## rhombohedral Ge2SiAs (R-3m)
HSE06 results
calculated Eg (direct): 0.47 eV

## tetragonal BeZn2SnP2Te2 (P-4m2)
r2SCAN+rVV10 results
average volume per atom: 23.7 Å³ per atom

## tetragonal ScCu2Si2 (I4/mmm)
r2SCAN results
shear modulus of elasticity: 75 GPa
elastic modulus (E): 189 GPa

## tetragonal LiHf3N4 (I4/mmm)
r2SCAN, from the optical spectrum results
Drude plasma frequency: 4.99 eV

## hexagonal Hf4GeN3 (P63/mmc)
r2SCAN+rVV10, with independent particles results
193 nm k value of the film: 1.49
refractive index n of the film at 193 nm: 2.16

## BaAg2Sn2 (I4/mmm)
r2SCAN results
average volume per atom: 27.1 Å³ per atom
experiment: volume = 26.26 Å³/atom (diffraction)

## Ti3Ru3AsP2 (P-62m)
r2SCAN+rVV10 results
average volume per atom: 14.0 Å³ per atom

## hexagonal Pt4InBi3 (P-6m2)
r2SCAN, intrinsic part, bands filled at 300 K results
σSH (r2SCAN): 72 ħ/e S/cm
SHC for spin along the spin-current direction (r2SCAN): 163 ħ/e S/cm

## monoclinic Ta4Nb2C5 (C2/m)
r2SCAN results
spin polarization of the current (negative for minority spin): 0.00 %
minimum plasma frequency over all directions: 3.31 eV
ωp (maximum over directions): 4.12 eV
ρ0λ: 17.1 10⁻¹⁶ Ω m²
best-axis resistivity scaling figure of merit ρ0 × λ: 14.6 10⁻¹⁶ Ω m²
highest ρλ among the transport axes: 22.8 10⁻¹⁶ Ω m²

## monoclinic Cs8KYZr3As8 (C2)
r2SCAN results
mass per unit volume: 4.07 g/cm3
energy above the lowest-energy combination of other phases: 15 meV per atom
E_coh per atom: 3.29 eV atom⁻¹

## orthorhombic Na4GaAlTa2O10 (Pmc21), (010) surface
r2SCAN results
specific surface energy: 1.13 J/m²

## monoclinic FePdSb2Te2 (P21)
r2SCAN results
E_form: -0.18 eV atom⁻¹

## triclinic PdIn2GeS4 (P1)
HSE06 results
calculated band gap: 1.60 eV

## rhombohedral Ni3GeO6 (R-3)
r2SCAN+U results
calculated band gap: 1.20 eV

## tetragonal La5Ge3N (P4/ncc)
PBEsol results
magnetic moment per atom: 0.00 μ_B/atom

## tetragonal GaSn2Ge2 (I41/amd)
r2SCAN+rVV10 results
magnetic moment per atom: 0.00 μ_B/atom